Computed values

Sc3Pt2Ga (P4/mmm, #123) / LDA+SOC / calculated E_gap 0.00 eV
NaAgF6 (R-3, #148), +1% strain applied along the [1-100] axis / GGA-PBEsol / calculated E_gap 1.67 eV
TiTaSi2 (Pmc2_1, #26) / HSE / calculated E_gap 0.00 eV
ordered Sr0.5Ca0.5F2 (P4/mmm, #123) / GW (G0W0 from r2SCAN) / calculated E_gap 10.44 eV
NiPt5Cu4Ga2 (C2/m), at 12 GPa / optB86b-vdW / calculated E_gap 0.00 eV
SnPtS2Se2 (P2/m) / r2SCAN+rVV10 / calculated E_gap 0.90 eV
Sc3ZnC (P63/m) / HISS / calculated E_gap 0.00 eV
KN3 (P4/mmm), on the lattice of RbN3 / DFT-LDA / calculated E_gap 3.37 eV
AgCd2GaTe4 (I-42m, #121) / HSE / calculated E_gap 1.35 eV
ZrPd2Ga (Fm-3m, #225) / DFT-LDA / calculated E_gap 0.00 eV
NbMoW2 (P4/mmm, #123) / LAK / calculated E_gap 0.00 eV
ordered Hg0.2Zn0.8Se0.4Te0.6 (R3m, #160), +1.2% strain applied along the [11-20] axis / TM / calculated E_gap 0.00 eV
Na2SrS2 (P-3m1) / mTASK / calculated E_gap 5.89 eV
ordered Hf0.5Zr0.5SSe (P1, #1) / HSE06+D3(BJ) / calculated E_gap 1.11 eV
ordered Ga0.2Al0.8N (Imm2, #44), +0.5% strain applied along the [100] axis / r2SCANh / calculated E_gap 4.47 eV
B2NP (P-4m2), -1% biaxial strain in the (001) plane / WC / calculated E_gap 0.36 eV
Ga3AlP2Bi2 (P3m1) / WC / calculated E_gap 0.00 eV
Nb4Rh4Ga2BiSb (I-4), on the lattice of Nb4Co4Ga2BiSb / r²SCAN / calculated E_gap 0.54 eV
MgY4Zn2Al (R-3m) / DFT-LDA / calculated E_gap 0.00 eV
Ti4RhCu3 (P4mm, #99) / mBEEF / calculated E_gap 0.00 eV
ordered AlP0.25As0.75 (Pmm2, #25), uniaxially strained by -4.5% along [001], zero transverse strain / HSE / calculated E_gap 1.75 eV
Al2Ga2GeAs2Se (C2, #5) / optB88-vdW / calculated E_gap 0.79 eV
MgLaScCd (F-43m, #216), uniaxially strained by +2% along [100], zero transverse strain / GGA-PBEsol / calculated E_gap 0.00 eV
InAlS2 (P-1) / GW (G0W0 from r2SCAN) / calculated E_gap 1.11 eV
K2H2S (C2/c, #15) / GW (G0W0 from r2SCAN) / calculated E_gap 6.15 eV
CuAlSn2O6 (R3, #146), external pressure of 8 GPa / SOGGA / calculated E_gap 0.00 eV
B3 beryllium sulfide, -0.75% (110) biaxial strain / GGA-PBEsol / calculated E_gap 2.81 eV [observed: unstrained BeS (F-43m): band gap 5.5 eV]
tin dioxide (Pbca, #61), +0.5% (001) biaxial strain / HSE / calculated E_gap 2.51 eV [observed: unstrained SnO2 (rutile, P42/mnm): band gap 3.8 eV (powder, UV-vis-NIR diffuse reflectance)]
LaIrP (I4_1md, #109) / vdW-DF-cx / calculated E_gap 0.00 eV [observed: band gap 0 eV (a metal, no gap)]
ordered W0.5Mo0.5SSe (P-6m2, #187) / DFT-LDA / calculated E_gap 0.79 eV [observed: W0.5Mo0.5SSe (alloy, P63/mmc): optical gap 1.74 eV (nanostructure, UV-Vis absorbance)]
RhPdO2 delafossite / revTPSS / calculated E_gap 0.00 eV [observed: band gap 0 eV (metallic, no gap)]
VPtGa (F-43m, #216) / HSE / calculated E_gap 1.16 eV